DFT results

With PET-OMat-S (machine-learned potential), we obtain for tetragonal BaCu2O2 [I41/amd] (applied [100]–[001] shear of +1.5%) (remark: without LO-TO splitting) a top optical phonon of 594 cm⁻¹.

Calculations on chalcopyrite ZnGeP2 with HSE06 (remark: without LO-TO splitting) yield a top optical phonon of 402 cm⁻¹. Experimentally, it has a highest zone-centre phonon of 399 cm⁻¹ (optical phonon spectroscopy).

With PBEsol, we obtain for tetragonal SrCaLi [P4/nmm] (remark: without LO-TO splitting) a top optical phonon of 246 cm⁻¹.

With r²SCAN, we obtain for monoclinic Cu4SnSiS6 [Cm] (remark: without LO-TO splitting) a top optical phonon of 523 cm⁻¹.

With SevenNet-l3i5+D3(BJ) (machine-learned potential), we obtain for trigonal LaLuCu2O4 [P-3m1] (remark: without LO-TO splitting) a top optical phonon of 736 cm⁻¹.

Calculations on orthorhombic Ga4NP2Sb [Pmm2] with PBEsol (remark: without LO-TO splitting) yield a top optical phonon of 414 cm⁻¹.

Calculations on orthorhombic Cr3VCN [Imm2] with r²SCAN (remark: without LO-TO splitting) yield a top optical phonon of 752 cm⁻¹.

Calculations on CdMgPt2Al [I-4m2] with HSE06 (remark: without LO-TO splitting) yield a top optical phonon of 394 cm⁻¹.

With r²SCAN, we obtain for smithsonite (ZnCO3) [R-3c] (-1% biaxial strain in the (11-20) plane) (remark: without LO-TO splitting) a top optical phonon of 1426 cm⁻¹. As measured, unstrained ZnCO3 (R-3c) has a highest zone-centre phonon of 1408 cm⁻¹ (powder, Raman).

Calculations on trigonal Cd2HgZn3O6 [P3m1] (in the unit cell of Mg2HgZn3O6) with MACE-MPA-0 (machine-learned potential) (remark: without LO-TO splitting) yield a top optical phonon of 629 cm⁻¹.

Calculations on tetragonal MgInAlTe4 [I-4] with HISS+SOC (remark: without LO-TO splitting) yield a top optical phonon of 325 cm⁻¹.

With r²SCAN, we obtain for tetragonal Na2ZnSiSe4 [I-42m] (remark: without LO-TO splitting) a top optical phonon of 417 cm⁻¹.